With optB88-vdW, we obtain for the (111) surface of Co [Fm-3m] (6.1 Å film) (remark: doubtful: it includes the strain energy of another functional's geometry) a surface formation energy of 2.52 J/m^2. In experiments on Co (Fm-3m), the mean surface energy is 2.282 J/m² (high temperature, near melting point).
Calculations on wolframite-type scandium tantalate with HSE03 yield a calculated band gap of 5.54 eV.
With r2SCAN meta-GGA, we obtain for a P-on-As substitution (P_As) (site 1 of 2) in Al₄NAs₂Sb [No. 25] (1 in every 8 substituted) an a-axis lattice constant of 3.861 Å, a b lattice parameter of 3.885 Å, a c of 10.68 Å, a doped-site bond distance d_avg, averaged over the 4 nearest neighbours of 2.363 Å and a volumetric strain based on volume per atom of -0.686 %.
Calculations on a (100)-oriented PtNiGeSi surface [No. 31] (film thickness 5.3 Å) with SevenNet-l3i5 (machine-learned potential) yield a surface formation energy of 1.24 J/m^2.
Calculations on a freestanding sheet of orthorhombic germanium monosulfide [No. 62] (layer number N = 1) with rVV10 yield an electron affinity (EA) of 3.37 eV. Experimentally, GeS (Pnma) has an electron affinity of 4.11 eV (photoemission ionisation energy minus band gap).
Calculations on a neutral Bi monovacancy (V_Bi) in PbFCl-type bismuth oxybromide (relative to the pure elements, supercell of 24 atoms) with r2SCAN+D3(BJ) (remark: doubtful) yield an E_form of 7.22 eV.
Calculations on Bi substituting for Si in FeB-type TiSi [Pnma] (25% Bi) with DFT-LDA yield an a-axis lattice constant of 6.788 Å, a b lattice parameter of 3.699 Å, a c of 5.092 Å, a doped-site bond distance d_avg, averaged over the 9 nearest neighbours of 2.798 Å and a volumetric strain based on volume per atom of 12.47 %.
Calculations on the (11-20) surface of ScAlO3 [R3c] (10.2 Å film) with MACE-MPA-0 (machine-learned potential) yield a surface formation energy of 1.42 J/m^2.